Within r²SCAN, Co5GaS8 (F-43m) (remark: has imaginary modes; without LO-TO splitting) is found to have a highest phonon wavenumber at q = 0 (without LO–TO splitting) of 413 cm^-1.

Within r2SCAN+U, Sr3Fe2(SeO3)6 (No. 167) (remark: without LO-TO splitting) is found to have a highest phonon wavenumber at q = 0 (without LO–TO splitting) of 863 cm^-1.

zinc polonide (ZnPo) (No. 216) was studied in r2SCAN+rVV10 (remark: without LO-TO splitting), where its highest phonon wavenumber at q = 0 (without LO–TO splitting) equals 162 cm^-1.

Within r2SCAN+U+rVV10, tungsten(III) chloride (WCl3) (No. 1) (remark: without LO-TO splitting) is found to have a highest phonon wavenumber at q = 0 (without LO–TO splitting) of 362 cm^-1.

Within r2SCAN+rVV10, C3H5N5O3Zn (Cc) (remark: without LO-TO splitting) is found to have a highest phonon wavenumber at q = 0 (without LO–TO splitting) of 3451 cm^-1.

Within r²SCAN, Sm3AgSiS7 (P63) (remark: without LO-TO splitting) is found to have a highest phonon wavenumber at q = 0 (without LO–TO splitting) of 555 cm^-1.

tetragonal La-1111 was studied in r²SCAN (remark: without LO-TO splitting), where its highest phonon wavenumber at q = 0 (without LO–TO splitting) equals 449 cm^-1. Measurements on LaFeAsO (P4/nmm) find a highest zone-centre phonon of 438 cm⁻¹ (powder, far-infrared reflectivity).

Within r2SCAN+U, ZnNi3O7 (zinc nickel oxide) (No. 148) (remark: without LO-TO splitting) is found to have a highest phonon wavenumber at q = 0 (without LO–TO splitting) of 709 cm^-1.

Within r²SCAN, silver tetrachloropalladate (Ag2PdCl4) (No. 64) (remark: without LO-TO splitting) is found to have a highest phonon wavenumber at q = 0 (without LO–TO splitting) of 318 cm^-1.

Mn4RhS8 (manganese rhodium sulfide) (No. 12) was studied in r²SCAN (remark: without LO-TO splitting), where its highest phonon wavenumber at q = 0 (without LO–TO splitting) equals 362 cm^-1.

ErH3 (P-3c1) was studied in r²SCAN (remark: has imaginary modes; without LO-TO splitting), where its highest phonon wavenumber at q = 0 (without LO–TO splitting) equals 1430 cm^-1.

Rb3MnF7 (rubidium manganese fluoride) (No. 127) was studied in r2SCAN+U (remark: without LO-TO splitting), where its highest phonon wavenumber at q = 0 (without LO–TO splitting) equals 656 cm^-1.

ordered TiGe0.125Si0.875 (No. 2) was studied in r²SCAN (remark: without LO-TO splitting), where its highest phonon wavenumber at q = 0 (without LO–TO splitting) equals 461 cm^-1.

BaSiTe3 (No. 2) was studied in r2SCAN+rVV10 (remark: without LO-TO splitting), where its highest phonon wavenumber at q = 0 (without LO–TO splitting) equals 385 cm^-1.

KLi6IrO6 (potassium lithium iridium oxide) (No. 166) was studied in r²SCAN (remark: without LO-TO splitting), where its highest phonon wavenumber at q = 0 (without LO–TO splitting) equals 672 cm^-1.

Within r2SCAN+rVV10, CrZr3S8 (chromium zirconium sulfide) (No. 166) (remark: without LO-TO splitting) is found to have a highest phonon wavenumber at q = 0 (without LO–TO splitting) of 331 cm^-1.

ε-Cu15Si4 was studied in r²SCAN (remark: without LO-TO splitting), where its highest phonon wavenumber at q = 0 (without LO–TO splitting) equals 330 cm^-1.

Within r²SCAN, Ca2ZnMoN4 (calcium zinc molybdenum nitride) (No. 31) (remark: without LO-TO splitting) is found to have a highest phonon wavenumber at q = 0 (without LO–TO splitting) of 884 cm^-1.

Y6RhO12 (yttrium rhodium oxide) (No. 148) was studied in r²SCAN (remark: without LO-TO splitting), where its highest phonon wavenumber at q = 0 (without LO–TO splitting) equals 650 cm^-1.

Within r²SCAN, Cu2Ge2AsP3 (C2) (remark: without LO-TO splitting) is found to have a highest phonon wavenumber at q = 0 (without LO–TO splitting) of 358 cm^-1.

BaRu2O8 (barium ruthenium oxide) (No. 12) was studied in r²SCAN (remark: without LO-TO splitting), where its highest phonon wavenumber at q = 0 (without LO–TO splitting) equals 916 cm^-1.

BeGeN2 (Pna21) was studied in r²SCAN (remark: without LO-TO splitting), where its highest phonon wavenumber at q = 0 (without LO–TO splitting) equals 823 cm^-1.

Within r2SCAN+rVV10, BiSbS3 (No. 12) (remark: without LO-TO splitting) is found to have a highest phonon wavenumber at q = 0 (without LO–TO splitting) of 314 cm^-1.

Within r2SCAN+U, Fe3(BO3)2 (Pnnm) (remark: without LO-TO splitting) is found to have a highest phonon wavenumber at q = 0 (without LO–TO splitting) of 1286 cm^-1.